* La2NpO4S (Amm2): r²SCAN+U highest zone-centre vibrational wavenumber excluding the longitudinal-optical (LO) shift 579 cm^-1
* delafossite copper gallium oxide (R-3m, No. 166): r²SCAN+U highest zone-centre vibrational wavenumber excluding the longitudinal-optical (LO) shift 722 cm^-1, strength of the most intense infrared absorption line normalised to the summed strength of all lines 65 %, integrated intensity of the strongest infrared band 1365 km/mol per formula unit, total integrated infrared absorption intensity per unit volume 47.78 km/mol per Å³, frequency of the most intense IR-active mode 385 cm^-1; vs measured: highest zone-centre phonon = 729 cm⁻¹ (rhombohedral delafossite, Raman spectroscopy)
* TiV2O6 (Cm): r²SCAN+U highest zone-centre vibrational wavenumber excluding the longitudinal-optical (LO) shift 841 cm^-1, strength of the most intense infrared absorption line normalised to the summed strength of all lines 21 %, integrated intensity of the strongest infrared band 3233 km/mol per formula unit, total integrated infrared absorption intensity per unit volume 156.51 km/mol per Å³, frequency of the most intense IR-active mode 473 cm^-1
* CaV4O11 (C2/m, No. 12): r²SCAN highest zone-centre vibrational wavenumber excluding the longitudinal-optical (LO) shift 1084 cm^-1, position of the strongest Raman peak between 120 and 400 cm⁻¹ 168 cm^-1, Raman scattering efficiency of the strongest peak in the 120–400 cm⁻¹ range 704.0 10⁻⁹ per cm and steradian, area of the most intense Raman band in the 120–400 cm⁻¹ range as a percentage of the full-spectrum area 24 %, Raman efficiency summed over all non-longitudinal modes between 120 and 400 cm⁻¹ 1432.7 10⁻⁹ per cm and steradian
* SnAsP (Pbam): r²SCAN+rVV10 highest zone-centre vibrational wavenumber excluding the longitudinal-optical (LO) shift 337 cm^-1, frequency of the most intense IR-active mode 308 cm^-1, strength of the most intense infrared absorption line normalised to the summed strength of all lines 46 %, integrated intensity of the strongest infrared band 240 km/mol per formula unit, total integrated infrared absorption intensity per unit volume 6.82 km/mol per Å³
* silica (C2/m, No. 12): r²SCAN highest zone-centre vibrational wavenumber excluding the longitudinal-optical (LO) shift 1231 cm^-1, fraction of the full-spectrum IR intensity in the strongest line between 770 and 1250 cm⁻¹ 22 %, band strength A of the most intense infrared absorption within 770–1250 cm⁻¹ 505 km/mol per formula unit, total IR intensity per unit volume between 770 and 1250 cm⁻¹ 30.13 km/mol per Å³, frequency of the most intense IR-active phonon from 770 to 1250 cm⁻¹ 1074 cm^-1; vs measured: SiO2 (P42/mnm): highest zone-centre phonon = 966.2 cm⁻¹ (Raman)
* Na2CdBr4 (Pbam, No. 55): r²SCAN+rVV10 highest zone-centre vibrational wavenumber excluding the longitudinal-optical (LO) shift 188 cm^-1, position of the strongest Raman peak between 120 and 400 cm⁻¹ 145 cm^-1, Raman scattering efficiency of the strongest peak in the 120–400 cm⁻¹ range 101.0 10⁻⁹ per cm and steradian, area of the most intense Raman band in the 120–400 cm⁻¹ range as a percentage of the full-spectrum area 34 %, Raman efficiency summed over all non-longitudinal modes between 120 and 400 cm⁻¹ 197.4 10⁻⁹ per cm and steradian
* DyPaNi2B8 (I4/mmm, No. 139): r²SCAN highest zone-centre vibrational wavenumber excluding the longitudinal-optical (LO) shift 1122 cm^-1, frequency of the lowest-lying optical mode 110 cm^-1, phonon ω_rms 549 cm^-1
* LaNpO4 (R-3m): r²SCAN+U highest zone-centre vibrational wavenumber excluding the longitudinal-optical (LO) shift 604 cm^-1, strength of the most intense infrared absorption line normalised to the summed strength of all lines 58 %, integrated intensity of the strongest infrared band 3483 km/mol per formula unit, total integrated infrared absorption intensity per unit volume 72.55 km/mol per Å³, frequency of the most intense IR-active mode 296 cm^-1
* NaPd4Sn4 (I4/m, No. 87): r²SCAN highest zone-centre vibrational wavenumber excluding the longitudinal-optical (LO) shift 208 cm^-1, frequency of the lowest-lying optical mode -15 cm^-1
* cuprite (copper(I) oxide): r²SCAN+U highest zone-centre vibrational wavenumber excluding the longitudinal-optical (LO) shift 643 cm^-1, strength of the most intense infrared absorption line normalised to the summed strength of all lines 98 %, integrated intensity of the strongest infrared band 579 km/mol per formula unit, total integrated infrared absorption intensity per unit volume 15.27 km/mol per Å³, frequency of the most intense IR-active mode 643 cm^-1; vs measured: highest zone-centre phonon = 605 cm⁻¹ (cuprite, single crystal, infrared reflectance with Kramers-Kronig transformation)